Q: What does hybrid DFT (HSE06) give for orthorhombic InAsO4 (indium orthoarsenate) (space group Cmcm) (keeping the InVO4 lattice)?
A: The computed smallest direct gap is 3.450 eV.

Task: estimate the hybrid DFT (HSE06) result for triclinic GeN2OSi (space group P1).
Answer: computed smallest direct gap 5.399 eV

Task: estimate the HSE03 result for tetragonal SiSe2 (silicon(IV) selenide) (space group I-42d).
Answer: computed smallest direct gap 3.309 eV

Task: estimate the DFT (r2SCAN) result for monoclinic zinc zirconium oxide Zn2ZrO4 (space group C2/m).
Answer: computed smallest direct gap 3.443 eV

Q: What does hybrid DFT (HSE06) give for beta-cristobalite silicon(IV) oxide (space group I-42d) (+2% uniaxial deformation along [110], cell otherwise fixed)?
A: The computed smallest direct gap is 7.595 eV.
As measured, unstrained SiO2 (P42/mnm) has an optical gap of 8.75 eV (single crystal, 290 K, optical absorption threshold).

Q: What does mTASK give for tetragonal HNaRb2Te (space group P4/mmm)?
A: The computed smallest direct gap is 4.732 eV.

Q: What does DD-RSH-CAM give for orthorhombic CaSnO3 (calcium metastannate) (space group Cmcm)?
A: The computed smallest direct gap is 5.532 eV.

Q: What does r2SCANh give for AcSBr (space group P4/nmm) (+2.4% uniaxial strain along [001], other dimensions held)?
A: The computed smallest direct gap is 4.445 eV, the energy relative to the unstrained cell is 4.697 meV/atom and the uniaxial stress, positive in tension is 2.010 GPa.

Q: What does HISS give for triclinic AsAu2InS4 (space group P1) (pressurized to 2 GPa)?
A: The computed smallest direct gap is 1.815 eV.

Q: What does LC-ωPBE give for tetragonal CaCu2Se4Si (space group I-42m)?
A: The computed smallest direct gap is 7.283 eV, the shear modulus (Hill average) is 14.19 GPa, the Young's modulus (Hill average) is 39.32 GPa, the elastic constant C11 is 98.44 GPa, the elastic constant C12 is 63.65 GPa and the elastic constant C13 is 54.15 GPa.

Task: estimate the DD-r2SCANH result for monoclinic Mg2P3SbSi2 (space group C2) (keeping the Mg2Si2P3As lattice).
Answer: computed smallest direct gap 1.609 eV

Q: What does EV93 give for orthorhombic CN4Si2 (space group Aea2) (+1% biaxial strain in (001), no Poisson relaxation)?
A: The computed smallest direct gap is 4.765 eV.